{"formula": "LuCuSi", "sg": "P6_3/mmc, #194", "xc": "HSE06", "calculated band gap [eV]": 0.00}
{"formula": "PdSi2", "sg": "Fm-3m", "case": "on the lattice of NiSi2", "xc": "PBEsol", "density of states within about 0.2 eV of the Fermi level [states/eV per atom]": 0.284, "mean Fermi velocity [10⁵ m/s]": 5.972}
{"formula": "Mg4IrRhSn2", "sg": "P-6m2, #187", "xc": "PET-OMAD-S (machine-learned potential)", "elastic constant C44 [GPa]": 34.08, "Poisson's ratio (Hill average)": 0.316, "longitudinal speed of sound in a polycrystal [km/s]": 4.571, "transverse speed of sound in a polycrystal [km/s]": 2.372, "elastic Debye temperature [K]": 297.0}
{"formula": "ordered Sc0.25Al0.75N", "sg": "Amm2, #38", "xc": "r2SCAN", "remark": "without LO-TO splitting", "highest zone-center phonon frequency [cm⁻¹]": 742}
{"formula": "AgInSe2", "sg": "P3m1", "xc": "PBEsol+D3", "remark": "doubtful: it includes the strain energy of another functional's geometry", "formation energy [eV per atom]": -0.28, "experimental value": "AgInSe2 (I-42d): formation enthalpy -241.8 kJ/mol"}
{"formula": "2H-CuAlO2", "case": "-0.8% biaxial strain in the (10-10) plane", "xc": "r2SCAN", "volume [Å³ per atom]": 9.8, "experimental value": "unstrained CuAlO2 (P63/mmc): volume 9.99 Å³/atom (diffraction)"}
{"formula": "V3Mo3Sn2", "sg": "R32, #155", "xc": "r2SCAN", "formation energy [eV per atom]": -0.11}
{"formula": "In2PtAg", "sg": "P4/mmm", "xc": "r2SCAN", "density of states within about 0.2 eV of the Fermi level [states/eV per atom]": 0.275, "Drude plasma energy (mean over directions) [eV]": 6.878, "Drude plasma energy (in the basal plane) [eV]": 6.747, "Drude plasma energy (along c) [eV]": 7.134, "resistivity times mean free path, ρλ (mean over directions) [10⁻¹⁶ Ω m²]": 12.64, "resistivity times mean free path, ρλ (in the basal plane) [10⁻¹⁶ Ω m²]": 13.24}
{"formula": "Ta2Nb2CN", "sg": "P3m1", "case": "+1% biaxial strain in the (11-20) plane", "xc": "r²SCAN+SOC", "volume [Å³ per atom]": 13.9}
{"formula": "cubic CaZrO3", "sg": "Pm-3m, #221", "xc": "r²SCAN50", "calculated band gap [eV]": 8.37}
{"formula": "ZrPt6Al", "sg": "P4/mmm", "xc": "EAM (force field)", "volume [Å³ per atom]": 16.1}
{"formula": "C15 NbCr2", "xc": "PBEsol", "volume [Å³ per atom]": 13.5, "experimental value": "volume 14.13 Å³/atom (diffraction)"}